Computed values

cubic perovskite O3SnSr
functional: GW (G₀W₀@LDA)
calculated band gap: 3.22 eV
observed: O3SnSr (orthorhombic perovskite, Pnma): band gap 4.27 eV (indirect)

fcc Ti
functional: DFT-PBEsol
volume: 16.7 Å³/atom
observed: Ti (P63/mmc): volume 17.64 Å³/atom (diffraction)

AuNiPdSn (P3m1)
functional: PET-OMat-S (machine-learned potential)
volume: 18.6 Å³/atom

MoReS4 (P-6m2), at 1 GPa
functional: PBE+D3(BJ)
density of states within about 0.2 eV of the Fermi level: 0.535 states/eV per atom